First-principles data

Formula, Space group, System, Theory, Remark, Result, measured
Al3PAsSb, Imm2, -, GGA-PBEsol, doubtful, total (electronic + ionic) dielectric constant 12.2, -
GeBi2Sb2Te7, P3m1, ε_biax = +1.5% in the (0001) plane, r2SCAN meta-GGA, -, hole effective mass (harmonic mean over directions) 0.056 m₀, -
PtSSe, Cm, P3m1 atomic arrangement, PBE+D3(BJ), -, cell parameter a 6.371 Å; lattice parameter b 3.679 Å; unit cell dimension c 4.713 Å; mass per unit volume 9.204 g/cc; average nearest-neighbor distance 2.452 Å, -
VNbTaN3, Pm, ε_biax = +1.2% in the (100) plane, r2SCAN meta-GGA, -, DOS near E_F (about ±0.4 eV) 0.108 states/eV per atom; strain energy 6.678 meV/atom; average in-plane stress (tensile positive) 8.997 GPa, -
rock salt silver monofluoride, Fm-3m, -, optB88-vdW, doubtful, DOS near E_F (about ±0.2 eV) 0.138 states/eV per atom, -
VB2, P63/mmc, -, GGA-PBE, -, atomic volume 8.4 Å3/atom, "VB2 (P6/mmm): volume = 7.93 Å³/atom (295 K, diffraction)"
B1 zinc(II) oxide, -, ε_biax = -0.5% in the (001) plane, rigid-ion Morse (force field), -, strain energy 0.517 meV/atom; average in-plane stress (tensile positive) -1.854 GPa, -
Al2YN3, Immm, -, mBJ, -, calculated minimum direct energy gap 2.939 eV, -
Ga2InAs3, P3m1, ε_biax = +1.6% in the (10-10) plane, GGA-PBEsol, -, frequency of the lowest Γ-point optical mode (negative values denote imaginary frequencies) 43.54 cm^-1, -
delta-titanium mononitride, -, -, rev-vdW-DF2, -, DOS near E_F (about ±0.2 eV) 0.418 states/eV per atom; mean Fermi speed 7.091 10⁵ m/s, -
TiTaNbN3, Imm2, -, rSCAN, -, DOS near E_F (about ±0.2 eV) 0.386 states/eV per atom, -
wurtzite indium(III) antimonide, P6_3mc, +2% biaxial (0001) strain at constant perpendicular cell length, DFT-LDA, -, frequency of the lowest Γ-point optical mode (negative values denote imaginary frequencies) 31.12 cm^-1, -
Li6SbBi, R-3m, +1% biaxial (0001) strain at constant perpendicular cell length, r2SCAN meta-GGA, -, average nearest-neighbor distance 2.843 Å, -
Li3Te4VO12, P1, -, r2SCAN meta-GGA, doubtful: it includes the strain energy of another functional's geometry, formation energy from the elements -1.62 eV/atom, -
LaAgO2, P6_3/mmc, -, GGA-PBEsol, -, frequency of the lowest Γ-point optical mode (negative values denote imaginary frequencies) 27.62 cm^-1; direction-averaged optical dielectric constant 4.917; directionally averaged long-wavelength refractive index 2.217; birefringence Δn (n_e − n_o) -0.073, -
CoPtMn2, C2/m, at 7.5 gigapascals, MACE-MPA-0 (machine-learned potential), -, atomic volume 12.3 Å3/atom, -
Re2O4Cl5, P1, -, GGA-PBEsol, doubtful, CBM effective mass 3.83 m₀, -
K4ZnBiAs, R3m, -0.5% biaxial strain in the (10-10) plane, PET-OMAD-S (machine-learned potential), without LO-TO splitting, highest optical phonon frequency at Γ 304 cm^-1, -
Ga3P2As, P3m1, -, PET-OMat-S (machine-learned potential), -, atomic volume 21.8 Å3/atom, -
thallium monoselenide (TlSe), F-43m, -, GGA-PBE, -, atomic volume 38.4 Å3/atom, TlSe (I4/mcm): volume = 28.02 Å³/atom (diffraction)
cubic perovskite calcium tin oxide, -, -, MACE-MPA-0 (machine-learned potential), -, atomic volume 13.5 Å3/atom, volume = 10.97 Å³/atom (diffraction)
hcp Co, P63/mmc, +0.8% biaxial strain in the (0001) plane, WC, doubtful, mean Fermi speed 3.530 10⁵ m/s, -
Ni3PtFe2Mn2, Amm2, under uniaxial strain of +1% in the [100] direction, PET-OMat-S (machine-learned potential), -, atomic volume 12.5 Å3/atom, -
SnTaTe4, P2/m, -, rVV10, -, DOS near E_F (about ±0.2 eV) 0.482 states/eV per atom, -